First-principles data

[HSE06] calcium titanium bromide CaTiBr6 [C2]: calculated E_g = 2.56 eV
[HSE06] Be2(BO3)(OH) [P21]: calculated E_g = 7.97 eV
[r2SCAN] yttrium silver telluride YAgTe2 [P3m1]: calculated E_g = 1.41 eV
[HSE06] alpha-ZrNCl: calculated E_g = 2.92 eV [lab value: ZrNCl (R-3m): band gap = 2.5 eV]
[rev-vdW-DF2] 3R-TaSe2: calculated E_g = 0.00 eV [lab value: band gap = 0 eV (a metal, no gap)]
[r2SCAN] intermetallic Y2Ag [Pnma]: calculated E_g = 0.00 eV
[an optimally tuned hybrid with spin-orbit coupling] hafnium tin sulfide HfSn2S6 [P-3m1]: calculated E_g = 2.29 eV
[PBE] barium copper antimonide BaCuSb [P6_3/mmc]: calculated E_g = 0.00 eV
[r2SCAN+rVV10] TlBaOBr [P21/m]: calculated E_g = 2.65 eV
[r2SCAN+rVV10] actinium aluminum nitride AcAlN2 [P4/nmm]: calculated E_g = 0.58 eV
[DD-r2SCANH] SiNF [Pca2_1]: calculated E_g = 9.32 eV
[HSE06] rhombohedral BiAlO3 [R3c]: calculated E_g = 4.22 eV
[HSE06] γ-Ge3N4 [Fd-3m]: calculated E_g = 3.46 eV
[HSE06] BaGeO3 [R-3]: calculated E_g = 4.92 eV
[HSE06] cubic K2SiF6 [Fm-3m]: calculated E_g = 9.93 eV [lab value: optical gap = 9.6 eV (powder, 7.3 K, exciton peak in synchrotron VUV luminescence excitation spectrum)]
[HSE06] Zn4SiTe6 [P-42m]: calculated E_g = 1.56 eV
[PBE] intermetallic Cs3Rh6Pb10 [R-3m]: calculated E_g = 0.00 eV
[r2SCAN] yttrium rhodium boride YRh4B4 [P4_2/nmc]: calculated E_g = 0.00 eV [lab value: band gap = 0 eV (CeCo4B4 type, a metal, no gap)]
[HSE06] samarium oxide Sm2O3 [R-3c] (remark: 4f levels left out): calculated E_g = 5.46 eV [lab value: Sm2O3 (phase not stated): band gap = 5.0 eV]
[r2SCAN] potassium calcium bromide KCaBr3 [Cmcm]: calculated E_g = 5.12 eV
[r2SCAN] Ti2N2S [P-3m1]: calculated E_g = 0.00 eV
[r2SCAN] lanthanum niobium oxide LaNbO4 [I4_1/a]: calculated E_g = 4.68 eV [lab value: LaNbO4 (C2/c): optical gap = 4.35 eV (from a fit that allows for excitons, at an unstated temperature, by diffuse reflectance, on a powder)]
[HSE06] Cs6LaSc(AsO4)4 [C2/m]: calculated E_g = 5.67 eV
[DD-r2SCANH with spin-orbit coupling] beta-HfNBr [R-3m]: calculated E_g = 3.34 eV
[r2SCAN] W3B2 [Cmmm]: calculated E_g = 0.00 eV
[HSE06] Au3I2Br [Cmme]: calculated E_g = 2.10 eV
[r2SCAN] ordered Na0.25Li0.75H [Cmmm]: calculated E_g = 4.18 eV
[r2SCAN+rVV10] cesium iridium germanide CsIr3Ge5 [P6/mmm]: calculated E_g = 0.00 eV
[evGW0] SrCa4O5 [I4/m]: calculated E_g = 6.63 eV
[r2SCAN] titanium nickel silicide TiNi12Si3 [Im-3m]: calculated E_g = 0.00 eV
[HSE06] BaPo [Fm-3m]: calculated E_g = 2.06 eV
[HSE06] TaV2SbO10 [P21/c]: calculated E_g = 4.13 eV